Calculations on cubic SnIrHfLi [F-43m] with HSE06 hybrid DFT yield an elastic constant C44 of 118.1 GPa, a Poisson's ratio (Hill average) of 0.267, a longitudinal speed of sound in a polycrystal of 4.726 km/s, a transverse speed of sound in a polycrystal of 2.665 km/s and an elastic Debye temperature of 347.6 K. Calculations on orthorhombic Ni4In [Immm] (spins alternating (010) planes) with DFT (PBEsol) yield a net magnetic moment of 0.00 μB per atom. Calculations on Ba2HfZrSb4 [P2/m] with PET-MAD-S 1.6 (machine-learned potential) (remark: without LO-TO splitting) yield a highest zone-center phonon frequency of 167 cm⁻¹. Calculations on orthorhombic HgCd3S3Se [Amm2] with DFT (PBEsol) yield a hole mass (harmonic mean over directions) of 0.161 m_e, a shear modulus (Hill average) of 16.61 GPa, a Young's modulus (Hill average) of 45.57 GPa, a Poisson's ratio (Hill average) of 0.372 and a longitudinal speed of sound in a polycrystal of 3.756 km/s. Calculations on tetragonal CrV8 [I4/mmm] with PBEsol+SOC yield a calculated band gap of 0.00 eV. With r2SCAN meta-GGA, we obtain for monoclinic AlGaCu2S2Se2 [C2] a calculated band gap of 1.35 eV. With r2SCAN meta-GGA, we obtain for rhombohedral AgLi3Cl4 [R3m] a formation energy of -1.70 eV per atom. Calculations on vacancy-ordered double perovskite Rb2TeCl6 [Fm-3m] with HSE06@PBE yield a calculated smallest direct gap of 3.552 eV. Calculations on orthorhombic Zn2SnCuO4 [Pmm2] with MS1 yield a largest spin moment on one atom of 0.696 μB. Calculations on rhombohedral Sc2STe2 [R-3m] (-0.8% biaxial strain in the (0001) plane) with r2SCAN+rVV10 yield a lattice constant a of 3.895 Å, a lattice constant c of 29.50 Å, a density of 4.846 g/cm³, a mean distance to the nearest neighbour of 2.777 Å, a shortest distance from S to its first shell of neighbours of 2.755 Å and a longest distance from S to its first shell of neighbours of 2.755 Å. Calculations on Ga6As5Sb [Pm] with r2SCAN meta-GGA yield a volume of 23.8 Å³ per atom. With EAM (force field), we obtain for Fe2Co2Pt5Au3 [Cm] a lowest optical phonon at the zone centre (negative if imaginary) of 53.59 cm⁻¹. Calculations on trigonal CuNi2Mn3 [P3m1] with DFT (PBEsol) yield a formation energy of 0.04 eV per atom. With HSE06 hybrid DFT, we obtain for rhombohedral YbRbSe2 [R-3m] (+0.5% biaxial strain in the (0001) plane) (remark: doubtful: two programs disagree under PBEsol) a lattice constant a of 4.171 Å, a mean distance to the nearest neighbour of 2.992 Å, a shortest distance from Se to its first shell of neighbours of 2.846 Å and a longest distance from Se to its first shell of neighbours of 2.846 Å. Measurements on unstrained YbRbSe2 (R-3m) find a = 4.137, c = 23.643 Å (single crystal, 200 K, single-crystal X-ray diffraction). Calculations on trigonal Mo2Ta4C3 [P3m1] with r2SCAN meta-GGA yield a lattice constant a of 3.098 Å, a lattice constant c of 14.45 Å, a density of 13.16 g/cm³ and a mean distance to the nearest neighbour of 2.157 Å. Calculations on orthorhombic GaCo2YCa [Imm2] with DFT (PBEsol) yield a density of states within about 0.2 eV of the Fermi level of 0.861 states/eV per atom, a shear modulus (Hill average) of 36.88 GPa, a Young's modulus (Hill average) of 97.27 GPa, a Poisson's ratio (Hill average) of 0.319, a longitudinal speed of sound in a polycrystal of 4.843 km/s and a transverse speed of sound in a polycrystal of 2.498 km/s.